{"formula": "SrAu2GeO4", "sg": "I222", "case": "-1% uniaxial strain along [010]", "xc": "HSE06", "calculated smallest direct gap [eV]": 2.167, "energy relative to the unstrained cell [meV/atom]": 0.701, "uniaxial stress, positive in tension [GPa]": -1.177}
{"formula": "Al2IrMn2PtRu2", "sg": "No. 115", "xc": "r2SCAN", "transverse speed of sound in a polycrystal [km/s]": 3.208, "elastic Debye temperature [K]": 445.2}
{"formula": "Pd2Si4TiZr", "sg": "No. 6", "case": "+0.75% biaxial strain in the (001) plane", "xc": "PET-OMat-S (machine-learned potential)", "energy relative to the unstrained cell [meV/atom]": 0.990, "mean in-plane stress, positive in tension [GPa]": 1.306}
{"formula": "C4H6N2S4", "sg": "P-1", "case": "at 1 GPa", "xc": "rVV10", "remark": "doubtful", "electron effective mass [electron masses]": 2.99}
{"formula": "AlCs2H6Li", "sg": "No. 225", "xc": "r2SCAN", "electron effective mass [electron masses]": 0.46}
{"formula": "silver aluminum selenide (AgAlSe2)", "sg": "No. 40", "xc": "MACE-MPA-0 (machine-learned potential)", "volume [Å³ per atom]": 25.7, "experimental value": "AgAlSe2 (I-42d): volume = 23.83 Å³/atom (diffraction)"}
{"formula": "Al3Ga2NP4", "sg": "No. 160", "xc": "PBEsol", "volume [Å³ per atom]": 18.2}
{"formula": "Li2CuIn", "sg": "F-43m", "xc": "PBEsol", "volume [Å³ per atom]": 15.2}
{"formula": "AsMgNi", "sg": "No. 216", "case": "on the lattice of NiZnAs", "xc": "PBEsol", "density of states within about 0.2 eV of the Fermi level [states/eV per atom]": 0.485, "mean Fermi velocity [10⁵ m/s]": 6.195, "shear modulus (Hill average) [GPa]": 50.50, "Young's modulus (Hill average) [GPa]": 134.8, "elastic constant C11 [GPa]": 202.3, "elastic constant C12 [GPa]": 102.6}
{"formula": "BaIn2", "sg": "No. 74", "xc": "r2SCAN+rVV10", "volume [Å³ per atom]": 31.9}
{"formula": "Al6AsN2P3", "sg": "No. 156", "case": "at 4 GPa", "xc": "GAM", "reflectance at 589 nm [%]": 24.43, "refractive index at 589 nm": 2.951, "extinction coefficient at 589 nm": 0.105, "refractive index at 193 nm": 1.918, "extinction coefficient at 193 nm": 2.544}
{"formula": "Co2GeNi2Si", "sg": "No. 99", "xc": "HSE06", "remark": "doubtful", "volume [Å³ per atom]": 12.2}
{"formula": "La9Mn2Sn3", "sg": "No. 164", "xc": "r2SCAN", "density of states within about 0.4 eV of the Fermi level [states/eV per atom]": 0.637}
{"formula": "PtTi", "sg": "No. 166", "xc": "r2SCAN-L", "volume [Å³ per atom]": 16.0, "experimental value": "PtTi (Pm-3m): volume = 16.26 Å³/atom (diffraction)"}
{"formula": "Pb4SSeTe2", "sg": "P4mm", "xc": "PBEsol", "energy relative to the P4/mmm order [meV/atom]": -20.90}
{"formula": "SSe7TaW3", "sg": "No. 156", "xc": "r2SCAN+rVV10", "density of states within about 0.4 eV of the Fermi level [states/eV per atom]": 0.197}